hexagonal Ta4GeAlC2 [P-6m2]
functional: rev-vdW-DF2
mean density of states in a window of roughly ±0.2 eV centred on EF: 0.397 states/eV per atom

monoclinic Ta2W2Mo3 [C2/m], under biaxial strain of -0.8% in the (001) plane
functional: r2SCAN
mean atomic volume: 16.2 Å3/atom

trigonal Zr3W3Al2C4 [P3m1]
functional: optB86b-vdW
ΔHf: -0.48 eV/atom

TiMoN2 [R-3m]
functional: MACE-MPA-0 (machine-learned potential)
bulk elastic modulus: 278 GPa

Hf4In2CN [P-3m1]
functional: r2SCAN
mean density of states in a window of roughly ±0.2 eV centred on EF: 0.340 states/eV per atom

monoclinic SnCuO2 [Pm]
functional: PBE+D3(BJ)
ρ_calc: 6.327 g/cm3
average nearest-neighbor distance: 2.079 Å
unit cell dimension a: 3.838 Å
b-axis length: 3.369 Å
lattice parameter c: 4.361 Å
conventional unit-cell parameter β: 94.22 °

orthorhombic HfTa2Nb2C5 [Imm2], under biaxial strain of +3% in the (001) plane
functional: PBE
computed band gap: 0.00 eV

tetragonal AgCuAl6 [P4/mmm], under biaxial strain of +1.6% in the (001) plane
functional: EAM (force field)
E(ε) − E(0): 2.762 meV/atom
average of the two in-plane principal stresses (tension taken as positive): 1.623 GPa

hexagonal In4O4SeS [P-6m2], under biaxial strain of -0.5% in the (0001) plane
functional: LDA
computed band gap: 0.00 eV

cubic Al4AsN3 [P-43m]
functional: MACE-MPA-0 (machine-learned potential)
remark: without LO-TO splitting
top zone-centre optical mode: 548 1/cm

rhombohedral In3Al4P3As4 [R3m], under biaxial strain of -1.6% in the (0001) plane
functional: PBEsol
computed band gap: 0.73 eV

19H-carborundum, under biaxial strain of +0.75% in the (11-20) plane
functional: CHGNet 0.3.0+D3(BJ) (machine-learned potential)
mean atomic volume: 10.3 Å3/atom
experiment: unstrained SiC (P3m1): volume 10.34 Å³/atom (diffraction)

hexagonal diamond Sn [P63/mmc]
functional: optB86b-vdW
G_VRH: 21.34 GPa
E_VRH: 54.29 GPa
C11: 71.43 GPa
C12: 28.28 GPa
C13: 18.33 GPa
C33: 84.46 GPa
experiment: Sn (tetragonal, I41/amd): shear modulus 18 GPa (298 K); Sn (β, I41/amd): Young's modulus 54 GPa

orthorhombic ordered NbAs0.25P0.75 [Pmm2], under biaxial strain of -1% in the (001) plane
functional: PBEsol
mean density of states in a window of roughly ±0.2 eV centred on EF: 0.153 states/eV per atom
E(ε) − E(0): 3.986 meV/atom
average of the two in-plane principal stresses (tension taken as positive): -3.815 GPa

hexagonal boron nitride (BN) [P-6m2]
functional: GFN1-xTB (tight binding)
mean atomic volume: 9.3 Å3/atom
experiment: BN (F-43m): volume 5.91 Å³/atom (diffraction)

orthorhombic Pb2TiRuO6 [Pmm2], under biaxial strain of +1.6% in the (001) plane
functional: vdW-DF-cx
largest local spin magnetic moment μ_spin: 0.246 μB

hexagonal Ga3PAs2 [P6_3mc]
functional: PBEsol
mean atomic volume: 21.8 Å3/atom

Au2Te2Se, sheet, on the lattice of Bi2Te2Se
functional: PBE
computed band gap: 0.00 eV

cubic Cs2GdAgCl6 [Fm-3m]
functional: PBEsol
unit cell dimension a: 10.62 Å
ρ_calc: 4.130 g/cm3
average nearest-neighbor distance: 2.862 Å
experiment: a = 10.758 Å (elpasolite (cubic K2NaAlF6 type), powder X-ray diffraction)

δ-vanadium mononitride
functional: MACE-MPA-0 (machine-learned potential)
ΔHf: -1.04 eV/atom
experiment: formation enthalpy -217.1 kJ/mol (combustion calorimetry)

orthorhombic Al3GaSb2As2 [Fmm2], under biaxial strain of +1.6% in the (001) plane
functional: PBE
effective mass of electrons: 0.06 m_e

lead sulphide (PbS), ultrathin sheet
functional: r2SCAN
ionization energy: 4.65 eV

TaNb3C4 [Cmmm]
functional: PBE
maximum distance from C to its first-shell neighbors: 2.251 Å

rhombohedral LaAlO3 [R-3c], +2% biaxial strain in the (0001) plane
functional: r2SCAN0
computed band gap: 6.74 eV
experiment: unstrained LaAlO3 (perovskite, R-3c): band gap 5.6 eV

InMnF4 [P-43m]
functional: LDA
remark: not the ground state
mean density of states in a window of roughly ±0.2 eV centred on EF: 0.212 states/eV per atom
spin polarisation near the Fermi level: -45.76 %
largest local spin magnetic moment μ_spin: 4.481 μB

rhombohedral Rb3Au3Sb2 [R-3m], -1.5% uniaxial strain parallel to [0001]
functional: PBE
mean atomic volume: 35.1 Å3/atom
experiment: unstrained Rb3Au3Sb2 (R-3m): volume 32.49 Å³/atom (diffraction)

Al8As7Sb [Pm], -1.2% uniaxial strain along [010]
functional: r2SCAN
harmonic average of the effective mass of holes over crystal directions: 0.329 m_e
E(ε) − E(0): 1.266 meV/atom
uniaxial stress (tension positive): -1.420 GPa

tetragonal MnPdCo2 [P4mm]
functional: LDA
computed band gap: 0.00 eV

indium(II) selenide (InSe), ultrathin sheet, uniaxial ε = +4% along the shortest lattice translation
functional: LDA (VWN)
computed band gap: 1.31 eV

ScBa2Ni3O7 [Pmmm], at 8 GPa
functional: PBEsol
mean density of states in a window of roughly ±0.4 eV centred on EF: 0.537 states/eV per atom
spin polarisation near the Fermi level: -22.76 %
largest local spin magnetic moment μ_spin: 0.388 μB

rhombohedral ordered Ge0.75Si0.25 [R3m], under biaxial strain of -2.25% in the (0001) plane
functional: PET-OMat-S (machine-learned potential)
lowest q = 0 optical phonon frequency ν_opt (minus sign if imaginary): 64.73 1/cm

B2 CoFe, +2.4% uniaxial strain parallel to [001]
functional: LDA
mean atomic volume: 10.6 Å3/atom
experiment: unstrained CoFe (Pm-3m): volume 11.66 Å³/atom (diffraction)